Crystal  Space group  Case  Functional  Result  experiment
KBaScWO6  F-43m  (110) surface  r²SCAN  surface formation energy 1.22 J m⁻²  -
Zn2SbBr2  P21  -  r²SCAN  average volume per atom 27.5 Å³ per atom  -
Ca4Al2Sb2Se3  P63/mmc  -  r²SCAN  average volume per atom 27.2 Å³ per atom  -
NbIr3Zn2  R-3m  non-spin-polarized  r²SCAN  G 136 GPa; Young modulus 339 GPa  -
Pd2Ag3  Immm  -  r²SCAN+rVV10  bulk elastic modulus 143 GPa  -
Na4TiTeSe3(011) surface  Pnma  -  r²SCAN+rVV10  surface formation energy 0.37 J m⁻²  -
Hf3Pt4  R-3  V_Hf (q = 0), Hf-rich conditions  r²SCAN  defect formation enthalpy ΔHf 3.11 eV  -
ordered Mg0.8Cd0.2S(31-2) surface  C2/m  -  r²SCAN+rVV10  surface formation energy 0.60 J m⁻²  -
Ta4V3WSi16  P222  -  r²SCAN  average volume per atom 13.7 Å³ per atom  -
LaCu3Al2Ta2O12  Pn-3  neutral O vacancy  r²SCAN  change in net magnetic moment per vacancy -2.84 μ_B  -
CaPd2Ga2  I4/mmm  -  r²SCAN  bulk elastic modulus 88 GPa  -
Mn2AlO6(110) surface  P42/mnm  -  r²SCAN  surface formation energy 0.86 J m⁻²  -
Au2SiTe3  Cmc21  -  HSE  calculated band-gap energy 1.96 eV  -
CsRbCu2TiO4  Ima2  -  r²SCAN+rVV10  net magnetic moment μ 0.00 μB/atom  -
TbYAs2  P4/mmm  -  r²SCAN+rVV10  crystal density 6.74 g cm⁻³; energy relative to competing phases 0 meV per atom; D(EF) 0.08 per eV per atom  -
Mg3CdO4  Cmmm  -  HSE  Nv*K* (electrons, HSE06) 1; effective mass m* of electrons along the axis of smallest mass from the HSE06 hybrid functional 0.31 m₀; HSE06 conduction-band effective mass in the heavy-mass direction 0.33 m₀; assured HSE06 conduction-band complexity factor 1; assured electron density-of-states effective mass (HSE06) 0.31 m₀; min[E_CB2(k) − E_CB1(k)] for k near the CBM (HSE06, up to 5 eV) 3.76 eV  -
GeMo31O47N  P1  -  r²SCAN+U  energy relative to competing phases 14 meV per atom  -
LaTaO4  I41/amd  -  r²SCAN  G 36 GPa; Young modulus 98 GPa  -
B2 VRu  Pm-3m  -  r²SCAN  average volume per atom 13.4 Å³ per atom  volume = 13.50 Å³/atom (diffraction)
K2Mg2Te3  Cmme  Li on Mg's site  the study of a defect (r²SCAN, against HSE06's band edges, with one trapped carrier's self-interaction removed)  ΔHf of the defect at EF = E_VBM + Eg/2 in its most favorable growth limit -0.07 eV  -
o-Ni4B3(013) surface  -  non-spin-polarized  r²SCAN  workfunction 5.15 eV  -
Zr4O  P63/mmc  -  r²SCAN  bulk elastic modulus 127 GPa  -
SnS  R3  -  r²SCAN+rVV10  average volume per atom 25.2 Å³ per atom  SnS (Pnma): volume = 24.19 Å³/atom (diffraction)
CsCuThSe2S  Cmcm  -  r²SCAN  average volume per atom 29.6 Å³ per atom  -